Simulation summary

Sr2CaWO6 (P21/c) by HSE06 → minimum vertical separation between the two lowest conduction bands near the CBM (HSE06, up to 5 eV) 0.05 eV
ordered Ni3Sn0.5Si0.5 (P4/mmm), (113)-oriented surface by r²SCAN → E_vac − EF 4.7 eV
SrPO3F (strontium monofluorophosphate) (P21/c) by HSE06 (remark: without LO-TO splitting) → maximum zone-center phonon frequency (no LO-TO splitting) 1213 cm^-1 [lab value: highest zone-centre phonon = 1192 cm⁻¹ (powder, ATR infrared spectroscopy)]
ScTaN2 (R-3m) by r²SCAN → heat of formation -1.7 eV atom⁻¹